DFT results

| Crystal | Symmetry | Case | Functional | Remark | Result | experiment |
|---|---|---|---|---|---|---|
| Na2PtO2 | Immm | - | r²SCAN | - | calculated energy band gap 1.98 eV | - |
| Cu2ScAlO4 | No. 164 | - | vdW-DF-C09 | - | calculated energy band gap 1.83 eV | - |
| FeCl2 | C2/m | +1.5% uniaxial strain along [010] | HSEsol | not the ground state | maximum site-projected spin moment 3.638 Bohr magnetons | unstrained FeCl2 (rhombohedral, R-3m): ordered moment 4.5 μB (for Fe, neutron diffraction) |
| ScTaB2 | No. 31 | -1.5% uniaxial strain along [010] | GGA-PBEsol | - | atomic volume 11.7 Å³/atom | - |
| β-trisilicon tetranitride | - | at 5 GPa | GGA-PBEsol | - | atomic volume 10.3 Å³/atom | Si3N4 (P63/m) at ambient pressure: volume 10.39 Å³/atom (150 K, diffraction) |
| Sc2AlAs3 | No. 187 | - | r²SCAN | doubtful: it includes the strain energy of another functional's geometry | formation energy from the elements -1.01 eV atom⁻¹ | - |
| zinc tin nitride (ZnSnN2) | No. 160 | - | LDA | doubtful: it includes the strain energy of another functional's geometry | formation energy from the elements -0.12 eV atom⁻¹ | - |
| MnFePtCo | No. 99 | - | GGA-PBE | - | atomic volume 13.2 Å³/atom | - |
| Al2NP | R3m | -0.8% uniaxial strain along [1-100] | BLYP | - | strain-induced change in total energy 0.427 meV atom⁻¹; uniaxial stress (+ tensile, − compressive) -1.146 GPa | - |
| In5Ga3P3Sb5 | Pm | - | PET-OMAD-S (machine-learned potential) | - | lowest ω_opt(Γ) (< 0 if imaginary) 23.65 cm⁻¹ | - |
| Bi3SbSeSTe4 | - | atomically thin sheet | PBE+D3 | doubtful | CBM depth below vacuum 4.46 eV | - |
| Li2ZrMoO4 | P-6m2 | +3% biaxial strain in the (0001) plane, other dimensions held | GGA-PBEsol | - | average nearest-neighbour interatomic distance 2.088 Å; shortest Zr–neighbor distance in the first coordination shell 2.222 Å; largest Zr–ligand distance in the first coordination shell 2.222 Å | - |
| MoSn3S8 | No. 166 | +1.2% biaxial strain in the (0001) plane | r²SCAN | - | lattice strain Δd/d_0 of the (0001) planes -0.510 % | - |
| indium gallium zinc oxide (InGaZnO4) | No. 160 | -3% uniaxial strain along [0001] | LDA | - | strain-induced change in total energy 6.118 meV atom⁻¹; uniaxial stress (+ tensile, − compressive) -5.655 GPa | - |
| bismuth chromite (BiCrO3) | No. 99 | - | GGA-PBE | not the ground state | density 8.297 g/cm3; average nearest-neighbour interatomic distance 2.023 Å; unit cell dimension a 3.869 Å; cell parameter along the c axis 4.131 Å; Cr-site bond length averaged over the 5 nearest neighbours 1.948 Å | BiCrO3 (perovskite, C2/c): density 8.715 g/cm³ (from unit-cell volume) |
| YSc2Al2N5 | No. 160 | - | GGA-PBE | - | atomic volume 10.9 Å³/atom | - |
| NiPdSi2 | No. 4 | at 12 GPa | CHGNet 0.3.0 (machine-learned potential) | - | atomic volume 12.3 Å³/atom | - |
| HfPtS2Te2 | No. 8 | - | PET-MAD-S 1.6 (machine-learned potential) | - | atomic volume 25.4 Å³/atom | - |
| Hf2ZrS6 | No. 12 | -1.5% biaxial strain in the (001) plane | PBE+D3(BJ) | - | atomic volume 21.2 Å³/atom | - |
| BN | F-43m | -1.5% biaxial strain in the (111) plane | GGA-PBE | - | strain-induced change in total energy 9.248 meV atom⁻¹; mean biaxial stress (tension positive) -16.58 GPa | - |
| ReSSe | P63mc | - | PBE+D3(BJ) | - | bulk elastic modulus 57 GPa | - |
| PbZrO3 | P4mm | - | GGA-PBE | - | unit cell dimension a 4.164 Å; cell parameter along the c axis 4.319 Å; density 7.683 g/cm3; average nearest-neighbour interatomic distance 2.150 Å; shortest Pb–neighbor distance in the first coordination shell 2.576 Å; largest Pb–ligand distance in the first coordination shell 2.576 Å | PbZrO3 (Pbam): density 8.3 g/cm³ |
| Ag3Ni2In | P-6m2 | +1% biaxial strain in the (0001) plane | GGA-PBEsol | - | N(E) within ~0.2 eV of E_F 0.606 states/eV per atom; mean biaxial stress (tension positive) 1.828 GPa | - |
| Co4Fe2InGe | P4/nmm | - | PET-OMat-S (machine-learned potential) | - | Hill shear modulus 61.29 GPa; Hill-averaged Young's modulus 164.1 GPa; C11 268.4 GPa; C12 80.69 GPa; C13 154.2 GPa; C33 206.9 GPa | - |
| Al3As2P | No. 156 | - | r²SCAN | without LO-TO splitting | highest Γ-point phonon frequency 435 cm⁻¹ | - |
| TaTi3Si2Ge2 | No. 47 | -3% biaxial strain in the (100) plane | MACE-MPA-0 (machine-learned potential) | - | atomic volume 15.4 Å³/atom | - |
| aluminium arsenide (AlAs) | - | - | GGA-PBE | - | density 3.601 g/cm3; average nearest-neighbour interatomic distance 2.481 Å; unit cell dimension a 5.728 Å; As-site bond length averaged over the 4 nearest neighbours 2.481 Å | density 3.76 g/cm³ (zincblende, calculated from lattice parameter), a = 5.63 Å (cubic) |
| zirconium(IV) silicate (ZrSiO4) | No. 216 | - | GGA-PBE | doubtful | calculated energy band gap 4.91 eV | ZrSiO4 (amorphous): band gap 6.0 eV |
| Pb2TiSiO6 | No. 123 | on the lattice of Ca2TiSiO6 | GGA-PBE | - | average nearest-neighbour interatomic distance 1.986 Å; Pb-site bond length averaged over the 12 nearest neighbours 2.656 Å | - |
| CdMgS2 | No. 160 | - | PBEsol+D3 | - | calculated minimum direct band gap 1.708 eV | - |
| Zr3GeO8 | No. 47 | - | rigid-ion Morse (force field) | - | atomic volume 12.0 Å³/atom | Zr3GeO8 (I-42m): volume 10.91 Å³/atom (diffraction) |
| LuTaSe4 | No. 115 | - | rSCAN | - | calculated energy band gap 0.00 eV | - |